We ran vdW-DF2 on face-centered cubic Ir and found that its density of states N(E) averaged over approximately E_F ± 0.2 eV is 1.150 states/eV per atom, its Fermi velocity averaged over the Fermi surface is 6.683 10⁵ m/s, its Hill-averaged shear modulus G_H is 149.7 GPa, its E_VRH is 377.3 GPa, its elastic tensor component C11 is 406.1 GPa and its elastic tensor component C12 is 190.0 GPa. In experiments on it, the shear modulus is 210 GPa (fcc), the Young's modulus is 524 GPa (fcc), the C11 is 580 GPa (fcc, 298 K) and the C12 is 242 GPa (fcc, 298 K).
We ran PBEsol on BaAlSi (space group P-6m2) (on the lattice of BaAlGe) (remark: doubtful) and found that its basal-plane ρ_e-ph at room temperature is 56.27 uOhm cm, its phonon resistivity ρ_ph parallel to c at room temperature is 208.1 uOhm cm and its EPC constant λ is 0.758.
We ran PBEsol on C54 TiSi2 (space group Fddd) (at 4 GPa) and found that its Debye temperature from elastic constants is 754.1 K. As measured, TiSi2 (Fddd) at ambient pressure has a Debye temperature of 727 K (single crystal, from elastic constants, Hill average of Nakamura's measured single-crystal elastic constants).
When cubic SrF2 (space group Fm-3m) is calculated with PET-OMAD-S (machine-learned potential), the Hill-averaged shear modulus G_H is 35.47 GPa, the E_VRH is 91.76 GPa, the elastic tensor component C11 is 127.7 GPa, the elastic tensor component C12 is 47.17 GPa, the elastic tensor component C44 is 32.60 GPa and the Poisson's ratio (Voigt–Reuss–Hill average) is 0.293. Measurements on SrF2 (Fm-3m) find a shear modulus of 35 GPa (cubic, polycrystal, 293 K), a Young's modulus of 89.1 GPa (300 K, Hill average of single-crystal elastic constants), a C11 of 124 GPa (cubic, single crystal, 298 K), a C12 of 43.1 GPa (CaF2 type, single crystal, 298 K), a C44 of 31.7 GPa and a Poisson's ratio of 0.29.
We ran PET-OMAD-S (machine-learned potential) on Li2O (lithium oxide) (space group Fm-3m) (+1% (001) biaxial strain) and found that its volume is 8 Å³/atom. In the lab, unstrained Li2O (Fm-3m) shows a volume of 8.23 Å³/atom (diffraction).
When wurtzite AlN (space group P63mc) (+2% biaxial strain in the (0001) plane, other dimensions held) is calculated with HSE06@PBE, the computed lowest direct band-gap energy E_dir is 5.062 eV. In experiments on unstrained AlN (wurtzite, P63mc), the band gap is 6.1 eV (0 K).
When K2 Li2 S1 Te1 (space group Imma) is calculated with PET-OMAD-S (machine-learned potential), the bulk elastic modulus is 21 GPa.
When F2 H1 Li1 (space group R-3m) is calculated with PET-OMAD-S (machine-learned potential), the volume is 8 Å³/atom.
We ran PBEsol on alpha-Zr2N2S (+1% (0001) biaxial strain) and found that its harmonic mean of the directional hole effective masses is 0.421 m0, its Hill-averaged shear modulus G_H is 82.54 GPa, its E_VRH is 211.3 GPa, its elastic tensor component C11 is 270.4 GPa and its elastic tensor component C12 is 130.7 GPa.
When Ga2AlAs3 (space group I-4m2) (+2.25% uniaxial strain along [100]) is calculated with GFN1-xTB (tight binding), the volume is 23 Å³/atom.
We ran vdW-DF-cx on PbS (space group P63/mmc) and found that its harmonic mean of the directional hole effective masses is 0.269 m0. Measurements on PbS (Fm-3m) find a hole mass of 0.1 m_e (approximate).
We ran LDA on Al3P2As (space group P3m1) and found that its heat of formation is -0.6 eV atom⁻¹.
When Cd2 S1 Te1 (space group P-4m2) (-0.75% (001) biaxial strain) is calculated with PET-OMat-S (machine-learned potential), the volume is 31 Å³/atom.
We ran PBE on C2 Si1 Zr1 (space group P3m1) (-4.5% (0001) biaxial strain) and found that its energy difference ΔE with respect to the unstrained lattice is 44.45 meV per atom and its average in-plane stress (σ_xx + σ_yy)/2 (tensile > 0) is -12.65 GPa.
We ran LDA on C2 Ge1 Pb1 (space group P-4m2) and found that its Debye temperature from elastic constants is 485.2 K.
We ran PBEsol on Ge1 O4 Sn1 (space group I-4m2) (-3% (100) biaxial strain) and found that its bulk elastic modulus is 188 GPa.